{"formula": "Na2La2Si3O10", "sg": "I4/mmm", "xc": "PBE", "CBM effective mass [m0]": 0.43}
{"formula": "CuPt-ordered In0.5Ga0.5Sb", "sg": "R3m", "xc": "PET-OMAD-S (machine-learned potential)", "bulk elastic modulus [GPa]": 44}
{"formula": "Ge3Sb4", "sg": "I-43d", "xc": "PBEsol", "mass density [g cm⁻³]": 7.163, "⟨d_NN⟩ [Å]": 2.837, "lattice constant a [Å]": 8.679, "average of the 3 shortest interatomic distances from the Sb site [Å]": 2.837}
{"formula": "LaSb5O12", "sg": "R-3m", "case": "+2.4% biaxial strain parallel to (0001)", "expt.": "unstrained LaSb5O12 (R-3m): volume = 13.96 Å³/atom (293 K, diffraction)", "xc": "revPBE", "volume per atom [Å³ per atom]": 16.0}
{"formula": "BaPt2S3", "sg": "P41212", "xc": "HSE06@PBE", "calculated energy gap [eV]": 1.96}
{"formula": "CaCdZn2O4", "sg": "Amm2", "case": "(010) plane strained biaxially by +3%, remaining dimensions unchanged", "xc": "r2SCAN", "directionally averaged hole effective mass (harmonic mean) [m0]": 0.726}
{"formula": "MoReS4", "case": "sheet", "xc": "PBE", "lattice constant a [Å]": 3.143, "lattice parameter b [Å]": 5.562, "⟨d_NN⟩ [Å]": 2.397, "height difference Δz between the highest and lowest atoms [Å]": 3.266}
{"formula": "ZrTiSiGe", "sg": "Pm", "xc": "MACE-MPA-0 (machine-learned potential)", "bulk elastic modulus [GPa]": 146}